Calculated properties

At the r2SCAN+rVV10 level, CuNa2SbSe4 in No. 121 shows a net magnetic moment of 0.00 μB per atom.
At the DFT-r2SCAN level, MoPt3 in Pmmn shows a net magnetic moment of 0.00 μB per atom.
At the DFT-r2SCAN level, RuBaO3 in No. 143 shows a net magnetic moment of 0.00 μB per atom. As measured, RuBaO3 (3C cubic perovskite, Pm-3m) has a saturation moment per atom of 0.16 μB.
At the DFT-r2SCAN level, GaV2N MAX phase shows a net magnetic moment of 0.00 μB per atom.
At the DFT-r2SCAN level, Sn2Pt5 in No. 123 shows a net magnetic moment of 0.00 μB per atom.
According to r2SCAN+U, BeCo3Al8O16 in P63mc (remark: the magnetic order is undecided) has a net magnetic moment of 0.11 μB per atom.
According to DFT-r2SCAN, W6Gd2Ba2Si6C3I in No. 123 (remark: the magnetic order is undecided) has a net magnetic moment of 0.68 μB per atom.
According to r2SCANh, FeCuS2 in No. 122 has a net magnetic moment of 0.00 μB per atom.
According to r2SCAN+rVV10, MgPTe3 in No. 148 has a net magnetic moment of 0.00 μB per atom.
At the DFT-HSE06 level, CrAsO4 in I41md shows a net magnetic moment of 0.00 μB per atom.
At the DFT-PBEsol level, TiTl2F6 in No. 164 shows a net magnetic moment of 0.00 μB per atom.
At the DFT-PBEsol level, Ac49Ru in R-3m shows a net magnetic moment of 0.00 μB per atom.
At the r2SCAN+rVV10 level, ordered Cs1.5K1.5Ba2TaO6 in No. 12 shows a net magnetic moment of 0.00 μB per atom.
According to HSE06+D3, CdPb3Br8 in No. 186 has a net magnetic moment of 0.00 μB per atom.
According to r2SCAN+rVV10, Ta3NaN4 in No. 194 (remark: the magnetic order is undecided) has a net magnetic moment of 0.00 μB per atom.
At the DFT-r2SCAN level, tetragonal Ta5Si3 shows a net magnetic moment of 0.00 μB per atom.
According to r2SCAN+D4, Nb2S in No. 63 has a net magnetic moment of 0.00 μB per atom.
According to DFT-r2SCAN, Nb2Mo4GaSb in Pmmm has a net magnetic moment of 0.00 μB per atom.
At the DFT-r2SCAN level, Nb9Ti4Hf3Ge8C12 in No. 160 shows a net magnetic moment of 0.00 μB per atom.
At the DFT-HSE06 level, VTi2O5 in No. 63 (remark: the magnetic order is undecided) shows a net magnetic moment of 0.00 μB per atom.
According to r2SCAN+U, Nb15CrNi8O48 in No. 1 (remark: the magnetic order is undecided) has a net magnetic moment of 0.24 μB per atom.
According to r2SCAN+rVV10, Ga6Te5Se in No. 2 has a net magnetic moment of 0.00 μB per atom.
At the DFT-r2SCAN level, Nb2Ta3Ti2S2 in No. 139 shows a net magnetic moment of 0.00 μB per atom.
At the DFT-r2SCAN level, Al2V4CN in No. 164 shows a net magnetic moment of 0.00 μB per atom.